Compound  Space group  System  lab value  Functional  Remark  Result
Ti  P6/mmm  -  shear modulus = 60 GPa (polycrystal, resonant ultrasound), Young's modulus = 152 GPa (polycrystal, resonant ultrasound), C11 = 178.9 GPa (300 K, measured polycrystal stiffness), C12 = 90.2 GPa (300 K, measured polycrystal stiffness), C13 = 60.8 GPa (300 K, measured polycrystal stiffness), C33 = 228.4 GPa (300 K, measured polycrystal stiffness)  PET-MAD-S 1.6 (machine-learned potential)  -  shear modulus (Hill average) 55.94 GPa; Young's modulus (Hill average) 142.2 GPa; elastic constant C11 178.3 GPa; elastic constant C12 78.44 GPa; elastic constant C13 48.12 GPa; elastic constant C33 225.7 GPa
ordered Zr<sub>0.5</sub>Ti<sub>0.5</sub>O<sub>2</sub>  I-4m2  under biaxial strain of +2% in the (001) plane, other dimensions fixed  -  PBEsol  -  energy relative to the unstrained cell 13.09 meV/atom; mean in-plane stress, positive in tension 8.227 GPa
ordered Sc<sub>0.5</sub>Ga<sub>0.5</sub>N  R-3m  at the lattice parameters of ScInN<sub>2</sub>  -  PBEsol  -  mean distance to the nearest neighbour 2.272 Å; mean distance from the Ga site to its 6 nearest neighbours 2.262 Å
Sn<sub>2</sub>GePb  Pmm2  -  -  PBEsol  -  density of states within about 0.2 eV of the Fermi level 0.148 states/eV per atom
LaB<sub>2</sub>C<sub>2</sub>  P4/mbm  +1% uniaxial strain parallel to [110]  -  PBEsol  -  density of states within about 0.2 eV of the Fermi level 0.195 states/eV per atom; energy relative to the unstrained cell 1.369 meV/atom; uniaxial stress, positive in tension 4.160 GPa
C  -  two-dimensional crystal, in-plane uniaxial ε = -1%, ⊥ shortest lattice translation  -  HSE06  -  calculated band gap 0.00 eV
Yb  Fm-3m  -  -  r2SCAN+D3(BJ)  -  density of states within about 0.2 eV of the Fermi level 0.775 states/eV per atom; mean Fermi velocity 3.439 10⁵ m/s; energy relative to the bcc structure 2.80 meV/atom
SnSi<sub>4</sub>C<sub>3</sub>Ge<sub>2</sub>  P3m1  -  -  PBEsol  -  formation energy 0.05 eV/atom
ReWSSe<sub>3</sub>  P3m1  -  -  MS2  -  density of states within about 0.2 eV of the Fermi level 0.464 states/eV per atom
ordered ScVGe<sub>0.5</sub>Si<sub>0.5</sub>  P4mm  -  -  r2SCAN  -  density of states within about 0.2 eV of the Fermi level 0.549 states/eV per atom; spin polarisation near the Fermi level 26.79 %; largest spin moment on one atom 0.226 μB
GaSe (gallium selenide)  -  two-dimensional crystal, +1.6% uniaxial strain along the shortest lattice vector, other dimensions fixed  -  HSEsol  -  electron affinity 3.59 eV
Sn<sub>3</sub>As<sub>2</sub> (tin arsenide)  Pn-3m  at p = 1.5 GPa  -  r2SCAN  doubtful: the k-mesh, or the interpolation on it, may be too coarse  density of states within about 0.2 eV of the Fermi level 0.273 states/eV per atom